With DFT (PBEsol), we obtain for rhombohedral lithium hexafluorophosphate (LiPF6) (R-3) (+3% biaxial strain in (0001), no Poisson relaxation) a theoretical Eg^dir of 7.431 eV.
Calculations on TiZrS4 (P-3m1) (on the lattice of HfZrS4) with DFT (PBEsol) yield a theoretical Eg^dir of 0.342 eV.
Calculations on rhombohedral Y4LaN5 (R-3m) (+2% (0001) biaxial strain) with DFT (LDA) (remark: doubtful: the gap is so narrow that the bands may be crossed or inverted) yield a theoretical Eg^dir of 0.396 eV.
Calculations on monoclinic WSnO5 (Pm) with DFT (PBEsol) (remark: doubtful) yield a theoretical Eg^dir of 1.071 eV.
As measured, MgO (Fm-3m) has a band gap of 7.7 eV (approximate). With HSE06@PBE, we obtain for h-BN-type magnesium oxide a theoretical Eg^dir of 4.866 eV.
Calculations on trigonal Sn2TiS5Se (P3m1) (+0.75% uniaxial deformation along [0001]) with HSEsol (remark: doubtful: the step to a band edge, which was taken from another method's bands, may not hold here) yield a theoretical Eg^dir of 0.896 eV.
Experimentally, BiTaO4 (P-1) has a band gap of 2.77 eV (powder, UV-visible diffuse reflectance). With DFT (PBEsol), we obtain for orthorhombic bismuth tantalate (BiTaO4) (Cmmm) (initial space group Cmmm) a theoretical Eg^dir of 1.649 eV.
Calculations on tetragonal SnTiPb2O6 (P4mm) (+1% uniaxial deformation along [110]) with PBEsol0 yield a theoretical Eg^dir of 4.178 eV.
Calculations on Li3Ag2F5 (Immm) with PBE+D3 yield a theoretical Eg^dir of 1.213 eV.
Calculations on monoclinic Pt2HfSe6 (C2/m) with HSE06@PBE yield a theoretical Eg^dir of 1.233 eV.
Calculations on tetragonal potassium niobate with HSE06@PBE yield a theoretical Eg^dir of 4.349 eV.
Calculations on tetragonal SnPbO2 (P4mm) (+3.6% (001) biaxial strain) with HSE06@PBE yield a theoretical Eg^dir of 2.389 eV.
With hybrid DFT (HSE06), we obtain for cubic Hf2LaKO6 (Fm-3m) (at 8 gigapascals) a theoretical Eg^dir of 4.727 eV.
Measurements on unstrained SiO2 (P42/mnm) find an optical gap of 8.75 eV (single crystal, 290 K, optical absorption threshold). Calculations on α-quartz silica (+2.4% (0001) biaxial strain) with DFT (PBE) yield a theoretical Eg^dir of 6.515 eV.
With DFT (PBE), we obtain for rhombohedral B4P2AsSb (R3m) a theoretical Eg^dir of 1.640 eV.
Calculations on K2Si2O5 (I41/a) with PBE0@PBE yield a theoretical Eg^dir of 6.971 eV.